DFT results

BaOCl (C2/m) / rVV10 / calculated E_g: 2.4 eV
A15 vanadium-gallium, applied [110]–[001] shear of +1.8% / HSE / calculated E_g: 0.0 eV; vs observed: unstrained V3Ga (Pm-3n): band gap 0 eV (a metal, no gap)
Sc3PdN (I4/mcm) / HSE / calculated E_g: 0.0 eV
2H-tungsten ditelluride (P63/mmc), biaxially strained by +2.4% in the (0001) plane, cell otherwise fixed / evGW0@PBEsol / calculated E_g: 0.9 eV; vs observed: WTe2 (1T', 6-layer polytype): band gap 0.06 eV (quantum spin Hall monolayer on bilayer graphene/6H-SiC, ARPES)
Bi2InS4Cl (C2/m) / GGA-PBEsol / calculated E_g: 1.5 eV
VNO (P21/c) / BLYP+U / calculated E_g: 0.8 eV
Hf2AlC (R3m) / HSE12 / calculated E_g: 0.0 eV
lithium copper scandium sulfide (LiCuSc2S4) (I-42m), cell parameters taken from LiCuSc2Se4 / r²SCAN / calculated E_g: 1.7 eV
MgSc2Se2Te2 (P1), on the lattice of MgGa2Se2Te2 / HSE / calculated E_g: 2.0 eV
barium tin lead oxide (Ba2SnPbO6) (C2/m), -2% [100] uniaxial strain / DD-r2SCANH / calculated E_g: 2.1 eV
BaSi2 (P4332), +0.5% uniaxial strain along [001] / GW (G0W0 from r2SCAN) (remark: doubtful) / calculated E_g: 0.3 eV; vs observed: unstrained BaSi2 (phase not stated): band gap 1.3 eV (indirect, approximate)
TiVTa2C4 (P2/m) / r²SCAN / calculated E_g: 0.0 eV
ordered In0.5AlGa0.5NSb (Pm) / MS0 / calculated E_g: 0.0 eV
Y-Sc-Ir-Ni compound YScIrNi (F-43m) / PBEsol+DMFT / calculated E_g: 0.0 eV
CaC2-type barium peroxide / HSE / calculated E_g: 3.8 eV
ordered Ti0.75Zr0.25Ru (Pmmm), cell parameters taken from Ti3NbRu4 / HSE / calculated E_g: 0.0 eV